DFT results

Within r²SCAN+rVV10, the (0001) surface of ilmenite-type LiNbO3 (R-3) (4.7 Å film) is found to have a surface energy of 0.47 J/m2.
Within GGA-PBEsol, a (100)-oriented surface of Co₂ZrSi₂ (I4/mmm) (d_slab = 7.4 Å) is found to have a density of states within about 0.2 eV of the Fermi level of 0.999 states/eV per atom.
A Zr atom occupying an Y lattice site in MgYAg (P31m) (1 out of 9) was studied in GGA-PBEsol, where its substitution energy equals 0.97 eV.
Within r²SCAN, LuZrPt3Au (Cm) is found to have a density of states within about 0.4 eV of the Fermi level of 0.428 states/eV per atom.
A (101)-oriented surface of Zn₂GeS₄ (I4̄2m) (d_slab = 14.0 Å) was studied in DFT-LDA, where its surface energy equals 0.50 J/m2.
Within GGA-PBEsol, ordered Ge₀.₅Sn₂.₅N₄ (Pm) (remark: doubtful: the gap is so narrow that the bands may be inverted) is found to have a mean electron effective mass of 0.11 m_e.
A neutral N vacancy defect (next to 1 In, 4 Sc and 1 Y) in YScInN₃ (I4mm) (30-site supercell) was studied in GGA-PBEsol (remark: doubtful), where its net spin moment of the cell equals 0.095 μB and its largest spin moment on one atom equals 0.009 μB.
Within PBE+D3(BJ), a freestanding sheet of ordered In₀.₇₅Ga₀.₂₅Se₀.₇₅S₀.₂₅ (Cm) (2-layer stack) (remark: doubtful) is found to have an electron affinity of 4.34 eV.
The (100) surface of LaSbTe (P4/nmm) (4.4 Å film) was studied in DFT-LDA (remark: doubtful), where its density of states within about 0.2 eV of the Fermi level equals 0.223 states/eV per atom.
Ni substituting for Li in Li2CoTiO4 (C2/m) (25% Ni) was studied in GGA-PBE, where its lattice constant a equals 9.985 Å, its lattice constant b equals 2.950 Å, its lattice constant c equals 5.069 Å, its mean distance from the doped site to its 6 nearest neighbours equals 2.118 Å and its change in volume per atom equals 0.112 %.
Within GGA-PBE, a (001)-oriented surface of fcc Ir (d_slab = 3.8 Å) is found to have a density of states within about 0.2 eV of the Fermi level of 1.784 states/eV per atom.
A neutral In antisite on the Y site (site 1 of 2) in ordered YIn₀.₅Ga₀.₅AlN₃ (P1) (36-site supercell) was studied in r²SCAN, where its theoretical widest gap near the Fermi level equals 2.350 eV and its theoretical gap between filled and empty levels equals 2.350 eV.
A (100)-oriented surface of β-AgMgSb (P4/nmm) (d_slab = 8.9 Å) was studied in GGA-PBE, where its density of states within about 0.2 eV of the Fermi level equals 0.184 states/eV per atom.
Within DFT-LDA, W₄PS₅Se₂ (Cm) (mid pair) is found to have a theoretical widest gap near the Fermi level of 0.401 eV and a theoretical gap between filled and empty levels of 0.000 eV.
A (112̄0)-oriented surface of ordered CuIn₀.₅Al₀.₅O₂ (P3̄m1) (d_slab = 4.6 Å) was studied in MACE-MPA-0 (machine-learned potential), where its surface energy equals 0.89 J/m2.
A (001)-oriented surface of perovskite CaSnO₃ (d_slab = 11.2 Å) was studied in DFT-LDA, where its ionization energy equals 6.16 eV. When CaSnO3 (Pnma) is measured, the ionisation energy is 8.305 eV (film, 12 nm, in situ UPS).
A (101̄0)-oriented surface of HfOs₂ (P6₃/mmc) (d_slab = 9.0 Å) was studied in GGA-PBE, where its surface energy equals 2.78 J/m2.
The (11-20) surface of Cu2SeBr (R3m) (3.9 Å film) was studied in GGA-PBEsol, where its theoretical band gap equals 0.00 eV.
Within r²SCAN, a (110)-oriented surface of MoGeSi (I4mm) (d_slab = 9.2 Å) is found to have a work function of 4.19 eV.
An O atom occupying a N lattice site (site 2 of 2) in TaNbN (P31m) (1 out of 9) was studied in GGA-PBEsol, where its substitution energy equals -0.36 eV.
Within GGA-PBE, a (112̄0)-oriented surface of YAlO₃ (R3̄c) (d_slab = 10.6 Å) is found to have a theoretical smallest direct gap of 4.006 eV.
A (100)-oriented surface of θ-Al₂O₃ (C2/m) (d_slab = 5.8 Å) was studied in PBEsol+D3 (remark: doubtful: it includes the strain energy of another functional's geometry), where its surface energy equals 1.21 J/m2. Experiment gives Al2O3 (phase not stated) a mean surface energy of 0.905 J/m² (face).
A Pb atom occupying an Al lattice site (next to 6 Al, 1 Cu and 4 Pt) in PtCuAl₃ (P3̄m1) (1 out of 18) was studied in GGA-PBE, where its substitution energy equals 2.62 eV.
Within GFN1-xTB (tight binding), AgI (I4/mmm) (-0.8% biaxial strain in the (001) plane) is found to have a theoretical widest gap near the Fermi level of 1.347 eV and a theoretical gap between filled and empty levels of 1.347 eV. In experiments on unstrained AgI (P63mc), the band gap is 2.8 eV.
Within PET-OMat-S (machine-learned potential), a neutral Ga vacancy defect in GaScO₃ (R32) (40-atom host supercell, chemical potentials taken from the elemental phases) is found to have a formation energy of 8.51 eV.
Within r²SCAN, a freestanding sheet of 2H-MoTe₂ (2-layer stack) is found to have an ionization energy of 5.01 eV. Measurements on MoTe2 (P63/mmc) find an ionisation energy of 4.9 eV ((0001) face, photoemission).
A (001)-oriented surface of wulfenite (PbMoO₄) (d_slab = 12.0 Å) was studied in GGA-PBE (remark: doubtful: it includes the strain energy of another functional's geometry), where its surface energy equals 0.20 J/m2.
Within PET-OMat-S (machine-learned potential), ReCoP (Pnma) is found to have a bulk modulus of 272 GPa.
Within r²SCAN, an Ag atom occupying a Mo lattice site in NbWMo (P3m1) (16.7% Ag doping) is found to have a density of states within about 0.4 eV of the Fermi level of 0.632 states/eV per atom.
Within r²SCAN, a freestanding sheet of BiSbSeTe₂ is found to have a lattice constant a of 4.266 Å, a lattice constant b of 7.395 Å and a height between the outermost atoms of 7.564 Å.
CuNiS₂ (P3m1) was studied in GGA-PBE, where its density of states within about 0.4 eV of the Fermi level equals 0.515 states/eV per atom.
A (110)-oriented surface of ZrGeTe₄ (Cmc2₁) (d_slab = 3.8 Å) was studied in r²SCAN, where its ionization energy equals 5.23 eV.